DFT results

Compound  Space group  System  experimental value  Functional  Bulk modulus [GPa]
ordered CdS0.2Se0.8  R3m, #160  -  -  MACE-MPA-0 (machine-learned potential)  41
In3As2Sb  P3m1, #156  -  -  SevenNet-l3i5 (machine-learned potential)  43
RuAlLa2O6  P4/mmm, #123  -  -  PET-OMat-S (machine-learned potential)  186
wurtzite InP  P63mc  -  InP (zincblende, F-43m): bulk modulus 71.1 GPa (single crystal, 300 K, from measured elastic constants, ultrasonic wave velocities)  WC  68
Al2PAs  P3m1  -  -  PET-OMat-S (machine-learned potential)  74
Mg3Cd3SSe5  P3m1, #156  -  -  PBEsol  51
rock-salt ZrN  Fm-3m  -  bulk modulus 248 GPa  AM05  270
PbHfO2F2  R3m  -  -  SevenNet-l3i5 (machine-learned potential)  98
ordered Zr0.5Ti0.5Ge2O6  C2, #5  -  -  rigid-ion Morse (force field)  111
simple cubic silicon  -  under 10 GPa pressure  Si (Fd-3m) at ambient pressure: bulk modulus 98 GPa (isothermal)  PBEsol  150
FeCr3Si4  R3, #146  -  -  MACE-MPA-0 (machine-learned potential)  168
CuKH3  Pm-3m, #221  -  -  PET-OMat-S (machine-learned potential)  56
IrNb2ZrSi4  Pm, #6  -  -  PET-OMat-S (machine-learned potential)  171
wurtzite gallium antimonide  P63mc, #186  constrained to the AlSb lattice  unstrained GaSb (zincblende, F-43m): bulk modulus 56 GPa  PBE  44
CrMoO6  Pm, #6  -  -  PBE+D3(BJ)  22
ordered In0.25Ga0.25Al0.5Sb  P-42m, #111  -  -  MACE-MPA-0+D3(BJ) (machine-learned potential)  54
In3CuCo  P3m1, #156  -  -  MACE-MPA-0 (machine-learned potential)  87
La2FeMnO6  Fm-3m  -  -  PET-OMat-S (machine-learned potential)  113
Na6SbBi  P-6m2, #187  -  -  LDA  20
nickel disilicide  Fm-3m, #225  -  -  PBEsol  158
Pb2ScSbO6  P4/mmm, #123  -  -  PBEsol  158
rock-salt YAs  Fm-3m  -  -  PBE  77
wurtzite cadmium(II) oxide  P63mc, #186  -  CdO (Fm-3m): bulk modulus 140 GPa  PBE  91
α-BiLi  -  -  -  PET-MAD-S 1.6 (machine-learned potential)  36